Computed values

Crystal, Space group, System, measured, Method, Remark, Volume per atom [Å³ per atom]
VRuCoSi3, R3m, +2% biaxial strain in the (0001) plane, -, r²SCAN, doubtful: two programs disagree under PBEsol, 14.3
CdI2-type silicon disulfide, "P-3m1, no. 164", +0.75% [11-20] uniaxial strain, unstrained SiS2 (I-42d): volume = 21.34 Å³/atom (diffraction), r2SCAN+D3(BJ), -, 18.1
La2Pd2PBiO2, "P4mm, no. 99", -, -, optPBE-vdW, -, 20.1
GaPOS3, P1, -2.4% uniaxial strain along [001], -, r2SCAN+rVV10, -, 20.1
Cu3PSe4, P-43m, +0.5% biaxial strain in the (001) plane, unstrained Cu3PSe4 (Pmn21): volume = 20.39 Å³/atom (diffraction), SevenNet-l3i5 (machine-learned potential), -, 21.1
tetradymite-type Bi2Te2Se, -, +1.5% [1-100] uniaxial strain, -, r2SCAN+D3(BJ), -, 33.1
TaW5, "Cmmm, no. 65", -1.2% [001] uniaxial strain, -, EAM (force field), -, 16.0
1T-zirconium ditelluride, -, +4.5% [1-100] uniaxial strain, -, HSE06+D3(BJ), -, 28.5